DFT results

| Crystal | Symmetry | System | experimental value | Functional | Result |
|---|---|---|---|---|---|
| Y12Pd5In | Immm | - | - | r²SCAN | shear modulus 27 GPa; Young's modulus 70 GPa |
| NaInSe2 | R-3m | - | - | r2SCAN+rVV10 | bulk elastic modulus 46 GPa |
| Zn2Si2AsP3 | C2 | (210) surface | - | r2SCAN+rVV10 | γ_surf 1.11 J m-2 |
| CdSb2 | P-3m1 | - | - | r2SCAN+rVV10 | bulk elastic modulus 49 GPa |
| In4Sn3O12 | P-1 | - | In4Sn3O12 (alloy, R-3): optical gap = 3.8 eV (film, UV absorption edge) | r²SCAN | computed electronic band gap 1.79 eV |
| ZrFeAl | Imma | - | - | r²SCAN | shear modulus 86 GPa; Young's modulus 209 GPa |
| Ba2Hg | I4/mmm | - | - | r2SCAN+rVV10 | exfoliation energy per unit area 40.8 meV/Å²; exfoliation energy per unit area without the van der Waals term 32.88 meV/Å² |
| LaPd2GaSi | P4/nmm | (103) surface | - | r²SCAN | γ_surf 1.23 J m-2 |
| Rh7B3 | P63mc | interstitial B | - | r²SCAN | binding energy of an extra boron atom to the host lattice 0.11 eV; excess volume of the cell with one added B atom over the pristine cell 7.6 Å^3; difference in total cell magnetic moment (with minus without one interstitial B atom) 0.00 μB |
| Ga4SiO8 | C2/m | interstitial As | - | the study of a defect (r2SCAN, against HSE06's band edges) | defect formation energy (DFE) with EF at the center of the band gap, under defect-favoring growth conditions 2.50 eV; energy to form the interstitial from its elemental reservoir at a mid-gap Fermi level 2.50 eV |
| GdO(NO2) | Aem2 | - | - | r2SCAN+rVV10 | calculated density 5.62 g/cc; formation energy ΔEcp relative to the most competing phases 88 meV atom⁻¹; cohesive energy Ec 5.51 eV/atom |
| MgGa2SiN4 | Pmn21 | (010) surface | - | GGA-PBEsol | γ_surf 1.79 J m-2 |